First-principles data

According to vdW-DF2, rhombohedral NbZrCSi (R3m, #160) (remark: doubtful: it includes the strain energy of another functional's geometry) has a formation energy of -0.4 eV/atom. According to PBE, tetragonal AlCo₂Ti (P4/mmm, #123) (remark: doubtful: it includes the strain energy of another functional's geometry) has a formation energy of -0.5 eV/atom. As measured, AlCo2Ti (Fm-3m) has a formation enthalpy of -220 kJ/mol (powder, 298 K, high-temperature direct synthesis calorimetry). At the PBEsol level, InSc2N3 (P-3m1) shows a formation energy of -1.3 eV/atom. At the LDA level, hexagonal Li₆SbBi (P6̄m2, #187) (remark: doubtful: it includes the strain energy of another functional's geometry) shows a formation energy of -0.6 eV/atom.